How well do first-principles methods describe cubic perovskite KMgH3?

Volume
- calculated, vdW-DF-cx: 13.16 Å³/atom
- calculated, rev-vdW-DF2: 12.73 Å³/atom
- calculated, PBEsol: 12.51 Å³/atom
- calculated, SCAN: 12.56 Å³/atom
- calculated, SevenNet-l3i5 (machine-learned potential): 13.03 Å³/atom
- calculated, r2SCAN+rVV10: 12.57 Å³/atom
- calculated, PET-MAD-S 1.6 (machine-learned potential): 12.63 Å³/atom
- calculated, HSE06: 12.8 Å³/atom
- calculated, PBE+D3: 12.97 Å³/atom
- calculated, r2SCAN: 12.72 Å³/atom
- calculated, PBE+D3(BJ): 12.35 Å³/atom
- calculated, PET-OMAD-S (machine-learned potential): 12.58 Å³/atom
- calculated, HSE06+D3: 11.96 Å³/atom
- calculated, PBE: 13.03 Å³/atom
- experiment: 13.04 Å³/atom (diffraction)

Lattice constant a
- calculated, PBEsol: 3.969 Å
- calculated, r2SCAN: 3.985 Å
- experiment: 4.01 Å (20 K, low-temperature X-ray powder diffraction)
- experiment: 4.01 Å (perovskite)
- experiment: 4.028 Å (293 K, X-ray powder diffraction)
- experiment: 4.025 Å (cubic perovskite, 298 K, XRD)